Simulation summary

Crystal; Symmetry; experimental value; Functional; Average volume per atom [Å³/atom]
Fe4Pt5; I4/mmm, #139; -; DFT (PBEsol); 13.7
Zr2CoPtCu2Al2; P-4m2, #115; -; DFT (r2SCAN); 15.1
Hf3Zr2TiAg6; Cmm2, #35; -; r²SCAN+SOC; 19.1
KAlS2; C2/c, #15; -; PBEsol+D3(BJ); 24.1
Ir3Ni; Fmmm; -; DFT (PBEsol); 13.3
Fe2Co4NiPd3; P1, #1; -; EAM (force field); 12.5
UPb2TeO8; P21/c, #14; volume 14.77 Å³/atom (296 K, diffraction); r²SCAN+rVV10; 14.7
CoNi2Al2; R-3m, #166; -; DFT (r2SCAN); 11.8